DFT results

When ThCuBeSi₂ (I-4m2) is calculated with r2SCAN+rVV10, the volume per atom is 16.0 Å^3/atom. We ran r2SCAN on Na2Sb(AsF6)F6 (R-3) and found that its volume per atom is 14.3 Å^3/atom. When ScRhCu₃Zn (R3m) is calculated with r2SCAN, the volume per atom is 13.5 Å^3/atom. When Na2LiSbS4 (I-42m) is calculated with r2SCAN, the volume per atom is 21.8 Å^3/atom. We ran r2SCAN+rVV10 on Li₇F (P-3m1) and found that its volume per atom is 17.0 Å^3/atom. We ran r2SCAN on GaO (Imm2) and found that its volume per atom is 15.3 Å^3/atom. When LuPdZn (P-62m) is calculated with r2SCAN, the volume per atom is 18.5 Å^3/atom. When Na2SrZnSb2 (P21/m) is calculated with r2SCAN, the volume per atom is 28.1 Å^3/atom. When BaGa₂Ge₂ (I4/mmm) is calculated with r2SCAN+rVV10, the volume per atom is 23.2 Å^3/atom. When Li12AcHg (Fm-3c) is calculated with r2SCAN, the volume per atom is 22.4 Å^3/atom. When Mg₂SnO₄ (Pbam) is calculated with r2SCAN, the volume per atom is 11.1 Å^3/atom. When FeNi₂P₂ (P-4m2) is calculated with r2SCAN, the volume per atom is 11.7 Å^3/atom. As measured, KCd4As3 (R-3m) has a volume of 25.91 Å³/atom (200 K, diffraction). We ran r2SCAN+rVV10 on KCd₄As₃ (R-3m) and found that its volume per atom is 25.8 Å^3/atom. We ran r2SCAN on Ag₆CdSb (Pmm2) and found that its volume per atom is 18.6 Å^3/atom. In experiments on NaBaAlF6 (Pna21), the volume is 13.93 Å³/atom (diffraction). When NaBaAlF₆ (F-43m) is calculated with r2SCAN, the volume per atom is 14.5 Å^3/atom. When Cd₂GeS₄ (I-42m) is calculated with r2SCAN+rVV10, the volume per atom is 24.8 Å^3/atom. We ran r2SCAN on Ba₃Nb₁₀O₂₀ (P2/m) and found that its volume per atom is 12.8 Å^3/atom. When Cu2SbAsS4 (P21/m) is calculated with r2SCAN, the volume per atom is 20.2 Å^3/atom. We ran r2SCAN on TaH2 (R3m) and found that its volume per atom is 7.7 Å^3/atom. When CsNaSb₂S₄ (P2/c) is calculated with r2SCAN+rVV10, the volume per atom is 29.3 Å^3/atom. As measured, Sr2OI2 (Ibam) has a volume of 31.09 Å³/atom (173 K, diffraction). When Sr2OI2 (Ibam) is calculated with r2SCAN+rVV10, the volume per atom is 31.3 Å^3/atom. As measured, BaTb2NiO5 (Immm) has a volume of 13.90 Å³/atom (diffraction). When BaTb₂NiO₅ (Immm) is calculated with r2SCAN, the volume per atom is 13.7 Å^3/atom. When Hf2CoCuSn2 (P-42c) is calculated with r2SCAN, the volume per atom is 18.9 Å^3/atom. Experiment gives Li2ZnCl4 (Fd-3m) a volume of 19.77 Å³/atom (diffraction). We ran r2SCAN+rVV10 on normal spinel Li₂ZnCl₄ and found that its volume per atom is 19.2 Å^3/atom. We ran PBEsol on Na₇Pd₄As (P3m1) and found that its volume per atom is 24.4 Å^3/atom. We ran r2SCAN on Ga3Si5P2 (Pmm2) and found that its volume per atom is 20.6 Å^3/atom. We ran HSE06 on Li₂LuSbS₄ (C2) and found that its volume per atom is 20.2 Å^3/atom. We ran r2SCAN+rVV10 on MoSb₄ (P4/mcc) and found that its volume per atom is 25.8 Å^3/atom. We ran r2SCAN+rVV10 on BaMgSb₂ (I4/mmm) and found that its volume per atom is 32.0 Å^3/atom. When NaCuO (I4/m) is measured, the volume is 15.31 Å³/atom (diffraction). We ran rev-vdW-DF2 on NaCuO (Cmcm) and found that its volume per atom is 16.9 Å^3/atom. We ran r2SCAN on PtSn₃S₂ (R32) and found that its volume per atom is 22.0 Å^3/atom. When CsLuInF₇ (P4mm) is calculated with r2SCAN, the volume per atom is 19.7 Å^3/atom.